Calculated properties

Ba2ZrS4 in I4/mmm
functional: PBE0
volume: 28 Å³ per atom

vacancy-ordered double perovskite Rb2TeBr6
functional: HSE06
calculated least direct gap: 2.93 eV

LiNO3 in R-3c
functional: PET-OMat (a learned potential that was trained on PBE), at its own relaxed structure and not DFT's
formation energy: -1.0 eV per atom
experiment: formation enthalpy = -482.9 kJ/mol (298.15 K, National Bureau of Standards evaluation of thermochemical measurements)

alpha-Ta
functional: RPBE
longitudinal speed of sound: 4.11 km/s
transverse speed of sound: 1.98 km/s
Debye temperature: 249 K
experiment: longitudinal speed of sound = 4159 m/s (293 K), transverse speed of sound = 2.03 km/s, Debye temperature = 240 K (low-temperature value)